Calculated properties

- barium disulfide (BaS₂) [I4/mcm, #140]: G0W0 with spin-orbit coupling computed bandgap energy 3.0 eV; vs lab value: BaS2 (C2/c): band gap 2.72 eV (nanostructure, diffuse reflectance)
- K₂BeZnAs₂ [Pmmn, #59]: HSE computed bandgap energy 1.5 eV
- Cs2HgNiCl6 [I4/mmm]: HSE computed bandgap energy 2.5 eV
- K₂PtO₃ [C2/m, #12]: HSE computed bandgap energy 2.5 eV
- Ba₂MgF₆ [I4/mmm, #139]: r²SCAN+rVV10 computed bandgap energy 7.6 eV
- GaSb(PO₄)₂ [C2, #5]: DD-r²SCANH with spin-orbit coupling computed bandgap energy 7.4 eV
- KCuCdTe2 [I-4m2]: r²SCAN+rVV10 computed bandgap energy 1.5 eV
- CaPdF4 [I41/a]: HSE computed bandgap energy 3.3 eV
- strontium pyroniobate (Sr₂Nb₂O₇) [Cmc2₁, #36]: HSE computed bandgap energy 4.2 eV; vs lab value: band gap 3.9 eV (layered perovskite)
- PdSe6Br2 [P-1]: HSE computed bandgap energy 1.5 eV
- rhodium(III) oxide(III): DD-r²SCANH with spin-orbit coupling computed bandgap energy 1.6 eV; vs lab value: band gap 1.2 eV (III)
- layered trirutile LiNbMoO₆: HSE computed bandgap energy 3.5 eV
- O3-NaRhO₂: HSE computed bandgap energy 3.2 eV; vs lab value: band gap 1.8 eV (298 K, UV-vis diffuse reflectance)
- BiAlO3 [R3m]: r²SCAN computed bandgap energy 3.2 eV
- RbSb(CO₃)F₂ [P1, #1]: GW (G0W0 from r²SCAN) computed bandgap energy 7.2 eV
- Rb3(NO2)Br2 [P1]: r²SCAN+rVV10 computed bandgap energy 3.1 eV